Computed values

A sheet of ReSeTe was studied in MACE-MPA-0 (machine-learned potential) (remark: without LO-TO splitting), where its ω$_{max}$(Γ) equals 178 1/cm.

Within PET-OMat-S+D3(BJ) (machine-learned potential), In3GaTe4 (P3m1) (remark: without LO-TO splitting) is found to have an ω$_{max}$(Γ) of 234 1/cm.

Within DFT (PBE), ordered Hf$_{0.5}$Zr$_{0.5}$O$_{2}$ (P$\bar{4}$m2) (+1.5% biaxial strain in (001), no Poisson relaxation) (remark: without LO-TO splitting) is found to have an ω$_{max}$(Γ) of 618 1/cm.

Within DFT (PBE), InAlO3 (P63/mmc) (+2% biaxial strain in the (10-10) plane, other dimensions held) (remark: without LO-TO splitting) is found to have an ω$_{max}$(Γ) of 682 1/cm.

Within DFT-LDA, t-tellurium (remark: without LO-TO splitting) is found to have an ω$_{max}$(Γ) of 126 1/cm. In the lab, it shows a highest zone-centre phonon of 141.2 cm⁻¹ (powder, Raman).

Within DFT-LDA, a sheet of ordered In$_{0.5}$Ga$_{0.5}$Te (remark: without LO-TO splitting) is found to have an ω$_{max}$(Γ) of 254 1/cm.

Within SevenNet-l3i5+D3(BJ) (machine-learned potential), Mg$_{2}$GeTiO$_{6}$ (Cc) (remark: without LO-TO splitting) is found to have an ω$_{max}$(Γ) of 887 1/cm.

Hf$_{2}$ZrNbO$_{8}$ (Pmm2) was studied in SevenNet-0 (machine-learned potential) (remark: without LO-TO splitting), where its ω$_{max}$(Γ) equals 607 1/cm.

Within MACE-MPA-0+D3(BJ) (machine-learned potential), wurtzite gallium arsenide (P6$_{3}$mc) ([0001] axis strained uniaxially by +0.75%) (remark: without LO-TO splitting) is found to have an ω$_{max}$(Γ) of 255 1/cm. Experimentally, GaAs (P63mc) has a highest zone-centre phonon of 267 cm⁻¹ (nanostructure, Raman scattering at room temperature).

alpha-cristobalite silica (under 1.5 GPa) was studied in Vashishta (force field) (remark: without LO-TO splitting), where its ω$_{max}$(Γ) equals 619 1/cm. In experiments on SiO2 (P41212) at ambient pressure, the highest zone-centre phonon is 1196 cm⁻¹ (powder, infrared spectroscopy).

Cs$_{4}$BiNbCl$_{12}$ (R$\bar{3}$m) was studied in PET-OMat-S (machine-learned potential) (remark: without LO-TO splitting), where its ω$_{max}$(Γ) equals 343 1/cm.

ZrTaNb2N4 (P-6m2) was studied in rev-vdW-DF2 (remark: without LO-TO splitting), where its ω$_{max}$(Γ) equals 641 1/cm.